CsMnO4 (Pnma): theory against experiment

Density. In the lab it is 3.597 g/cm³ (orthorhombic). Calculations give 3.64 g/cm³ with r²SCAN+U, 3.64 g/cm³ with r²SCAN and 3.84 g/cm³ with r²SCAN+rVV10.

Volume. Measurements give 19.32 Å³/atom (diffraction). Calculations give 18.17 Å³/atom with r²SCAN+rVV10, 19.14 Å³/atom with r²SCAN and 19.14 Å³/atom with r²SCAN+U.